First-principles data

| Crystal | Symmetry | Case | Theory | Remark | low-frequency dielectric constant | lab value |
|---|---|---|---|---|---|---|
| zirconium(IV) sulfide (ZrS2) | #29 | +0.75% uniaxial strain along [100] | PBEsol | doubtful | 25.7 | unstrained ZrS2 (CdI2 type, P-3m1): static permittivity 34.5 (in the basal plane, 298 K, infrared reflectance) |
| α-lithium aluminum oxide | - | -0.5% uniaxial strain along [0001] | PBE | - | 12.2 | - |
| Mg3PSb | #156 | at 2 GPa | PBEsol | doubtful | 23.2 | - |
| cubic zinc sulphide | - | - | LDA | - | 8.8 | static permittivity 8.3 (sphalerite, at 10^12 Hz) |
| calcium metavanadate (CaV2O6) | #12 | at 1.5 GPa | PBE | - | 12.2 | CaV2O6 (C2/m) at ambient pressure: static permittivity 10.2 (powder, microwave dielectric measurement) |
| AlGa5N6 | #157 | - | PBE | - | 10.5 | - |
| B3 aluminum arsenide | - | - | PBE+D3(BJ) | - | 11.2 | static permittivity 10.06 (300 K, derived from the measured refractive index) |
| NbRb3O8 | #121 | on the lattice of K3NbO8 | PBE | - | 8.2 | - |
| rutile magnesium fluoride | #136 | -1.5% uniaxial strain along [100] | PBEsol | - | 5.3 | unstrained MgF2 (P42/mnm): static permittivity 5.5 |
| Al2PAs | #156 | +1.5% biaxial strain in the (0001) plane, other dimensions held | PBEsol | - | 11.3 | - |
| wurtzite aluminum antimonide | #186 | -2.4% biaxial strain in the (0001) plane | PBE | doubtful | 12.8 | unstrained AlSb (zincblende, F-43m): static permittivity 11 |
| MgGeN2 | R-3m | +1% biaxial strain in the (0001) plane | PBEsol | - | 23.8 | - |
| B1 lithium bromide | - | - | LDA | - | 11.6 | static permittivity 13.2 (NaCl type, infrared reflectivity oscillator fit) |
| rock-salt magnesium sulphide | #225 | -1.5% biaxial strain in the (001) plane | PBE | - | 15.3 | unstrained MgS (rock salt, Fm-3m): static permittivity 11 |
| 3R-tungsten disulphide | - | -0.8% uniaxial strain along [11-20] | PBE+D3(BJ) | - | 11.8 | - |
| monoclinic KO3Cl | - | - | PBEsol | - | 5.1 | static permittivity 5.1 (298 K, at 60 MHz) |